First-principles data

r2SCANh predicts that Al8As3P4Sb (P3m1) (-2.25% [11-20] uniaxial strain, lateral dimensions fixed) has a calculated E_g (direct) of 1.343 eV.

HSE06 gives ordered MgSe0.5Te0.5 (P3m1) (-0.5% equibiaxial strain in (0001)) a calculated E_g (direct) of 2.613 eV.

HSE06 gives AgF6Na (R-3) a calculated E_g (direct) of 3.633 eV.

evGW@r2SCAN predicts that B3InN3P (R3m) has a calculated E_g (direct) of 1.496 eV.

LDA predicts that SrAcGaO4 (I4mm) has a calculated E_g (direct) of 3.478 eV.

HSE06 gives ordered BeS0.2Te0.8 (R3m) ((10-10) biaxial strain, ε_∥ = +2%, ε_⊥ = 0) a calculated E_g (direct) of 2.566 eV, a strain energy per atom of 8.095 meV per atom and a half-trace of the in-plane stress tensor (compression negative) of 2.998 GPa.

SCAN predicts that Mg5SSeTe3 (R3m) (-1.6% uniaxial strain along [0001]) has a calculated E_g (direct) of 2.305 eV.

HSE06 predicts that CoNbSi (F-43m) has a calculated E_g (direct) of 1.915 eV.

Experiment gives unstrained CaS (NaCl type, Fm-3m) a smallest direct gap of 5.34 eV (single crystal, 2 K, direct gap at X point). DD-PBE0 gives CaS (P63/mmc) (+1% uniaxial strain along [11-20], other dimensions held) a calculated E_g (direct) of 4.317 eV.

PBE0 predicts that Be6ZnS2Se5 (R3m) has a calculated E_g (direct) of 4.470 eV.

LDA gives Br6GeScTl (P312) a calculated E_g (direct) of 2.460 eV.

HSE06 predicts that Cd4Mg3S5Se2 (R3m) has a calculated E_g (direct) of 2.576 eV.

evGW0@r2SCAN predicts that HfO4Si (P63mc) has a calculated E_g (direct) of 7.453 eV.

In experiments on unstrained Mg3N2 (Ia-3), the band gap is 2.8 eV. HSE12 gives Mg3N2 (P63/mmc) (-1.5% biaxial strain in the (0001) plane) a calculated E_g (direct) of 3.017 eV, a strain energy per atom of 5.497 meV per atom and a half-trace of the in-plane stress tensor (compression negative) of -4.888 GPa.

PBEsol+SOC gives SrNiF6 (R-3m) (-1.5% biaxial strain in the (11-20) plane) a calculated E_g (direct) of 1.450 eV.

r2SCAN+D4 predicts that CdSe2Te3Zn4 (R3m) (uniaxial strain ∥ [1-100]: +2%) has a calculated E_g (direct) of 0.643 eV.

r²SCAN gives CdMg4SSe4 (Imm2) a calculated E_g (direct) of 2.856 eV.

Experimentally, In0.5Ga0.5N (alloy, wurtzite, P63mc) has a band gap of 1.75 eV (film, 295 K, optical absorption). optB88-vdW gives ordered In0.5Ga0.5N (P-4m2) (+1% equibiaxial strain in (100)) a calculated E_g (direct) of 0.302 eV.

HSE06 gives NaO4RbSe (I-4) a calculated E_g (direct) of 5.781 eV.

DD-RSH-CAM predicts that Ba2Sr2AsSbBr2 (P2/m) has a calculated E_g (direct) of 1.992 eV.

HSEsol gives MgCdZnO3 (P-3m1) (-3% uniaxial strain along [0001]) a calculated E_g (direct) of 2.727 eV.

Experiment gives unstrained Al2O3 (α, R-3c) a band gap of 8.7 eV (single crystal). r²SCAN predicts that theta-Al2O3 (+2% equibiaxial strain in (001)) has a calculated E_g (direct) of 5.457 eV.

PBE0 predicts that H4KMgRb (I4mm) has a calculated E_g (direct) of 5.439 eV.

HSE06 predicts that CdSb2Sr2 (Cmc21) has a calculated E_g (direct) of 1.272 eV.

In experiments on FLaSe (P63/mmc), the band gap is 2.81 eV (powder, diffuse reflectance). HISS+SOC predicts that FLaSe (P63/mmc) has a calculated E_g (direct) of 2.847 eV.

LDA predicts that Ba2S2Se (C2/m) has a calculated E_g (direct) of 1.652 eV.

HSE06 gives CaSnSr2Te4 (P2/m) a calculated E_g (direct) of 2.337 eV.

Experimentally, unstrained HgSe (F-43m) has a band gap of 0.0 eV (zero-gap material). TPSSh predicts that zinc-blende HgSe (F-43m) (-2% biaxial strain in the (110) plane) has a calculated E_g (direct) of 0.212 eV and a half-trace of the in-plane stress tensor (compression negative) of -1.448 GPa.

TASK gives NaRhS2 (P-3m1) (uniaxial strain ∥ [11-20]: +1%) a calculated E_g (direct) of 1.611 eV.

SCAN predicts that Rb2Se (Fdd2) (cell parameters taken from Cs2Se) has a calculated E_g (direct) of 1.870 eV.

LDA gives As3Be4Rb (P4/mmm) a calculated E_g (direct) of 0.815 eV.

HSE06 gives ordered Ga0.2Al0.8N (Immm) (external pressure of 9 GPa) a calculated E_g (direct) of 5.138 eV.